trigonal strontium digermanide
functional: revPBE
a: 4.201 Å
c: 5.244 Å
observed: a = 4.104, c = 5.165 Å (experimental value quoted from Evers et al.)

α-manganese molybdate
functional: DFT (PBEsol)
local spin moment on Mn: 3.83 Bohr magnetons